Computed values

FeCo4Ni8 (space group C2/m) by r²SCAN -> 3d-projected electron count per Fe site in the occupied bands 6.7, occupied Fe 3d band center relative to the Fermi level -3.32 eV, 3d-projected electron count per Co site in the occupied bands 7.7, occupied Co 3d band center relative to the Fermi level -2.85 eV, 3d-projected electron count per Ni site in the occupied bands 8.8, occupied Ni 3d band center relative to the Fermi level -2.37 eV
Pb₆Sb₂AsI₃ (space group C2/m) by r2SCAN+rVV10 -> mean Pb Bader volume 29.1 Å^3, mean Sb Bader volume 37.9 Å^3, mean As Bader volume 30.9 Å^3, mean I Bader volume 44.6 Å^3
Ti₃Ir₂CuGaAl₂ (space group Amm2), 193Ir Mössbauer parameters by r²SCAN -> Ir isomer shift relative to Ir metal 1.23 mm/s
ZnCoSnF₆ (space group P312) by r2SCAN+U -> mean Bader charge on zinc atoms 1.51 e, mean Bader charge on cobalt atoms 1.54 e, mean Bader charge on tin atoms 1.71 e, mean Bader charge on fluorine atoms -0.79 e
C₅H₉LiO₂ (space group P2₁/c) by r2SCAN+rVV10 -> volume per atom 8.4 Å³/atom [experiment: volume 8.75 Å³/atom (100 K, diffraction)]
Tl₂ZnMnBr₆ (space group I4) by r2SCAN+U+rVV10 -> E_hull 58 meV/atom, theoretical density 5.90 g/cc, E_form (SOC) -0.984 eV/atom
ordered YTe₀.₅Se₀.₃₇₅S₀.₁₂₅ (space group R-3m) by r2SCAN+rVV10 -> bare conduction-electron plasma energy Ep 2.39 eV, lowest bare plasma energy over all polarisations 1.42 eV, energy of the lowest plasmon mode 16.39 eV, plasmonic FOM (−Re ε/Im ε) at 633 nm 0.31, solar absorptance of an opaque sample 49 %, VLT (10 nm film) 51 %
CsCe₂S₆ (space group Amm2) by r2SCAN+rVV10 -> log-log slope of magnetic moment versus volume 0.33, hydrostatic bulk modulus 37.3 GPa
O (space group Fmmm) by r2SCAN+rVV10 -> NN O–O separation 1.21 Å
CsCu2TaS4 (space group Ama2) by r2SCAN+rVV10 -> VBM-referenced center of mass of the occupied S 3p partial DOS -3.13 eV
Sc₂ZrO (space group Cmmm) by r²SCAN -> lightness (L*) 76, CIELAB red-green coordinate a* -1, CIELAB b* 2, chroma C* 2
CrRh4IrGa2 (space group P4/mmm) by r²SCAN -> electronic density of states at the Fermi level N(EF) 0.52 per eV per atom
NaCeSiS₄ (space group P2₁/m) by r²SCAN -> mean Bader charge on sodium atoms 0.90 e, mean Bader charge on cerium atoms 1.92 e, mean Bader charge on silicon atoms 2.71 e, mean Bader charge on sulfur atoms -1.38 e
ordered K₁.₅Na₀.₅ZrO₃ (space group C2/m) by r²SCAN -> magnitude of e²qQ/h at the Zr site 17.3 MHz, highest ν_NQR(Zr) 5.19 MHz
Ba₃V₄(PO₄)₆ (space group P2₁) by r2SCAN+U -> E_hull 0.0 meV/atom, theoretical density 4.03 g/cc
Ti3Zn4Al2 (space group C2/m) by r²SCAN -> interband contribution to ε2 at 0.5 eV 33, interband contribution to ε2 at 0.75 eV 34, interband contribution to ε2 at 1 eV 37, interband contribution to ε2 at 1.25 eV 26, interband contribution to ε2 at 1.5 eV 21, interband contribution to ε2 at 2 eV 15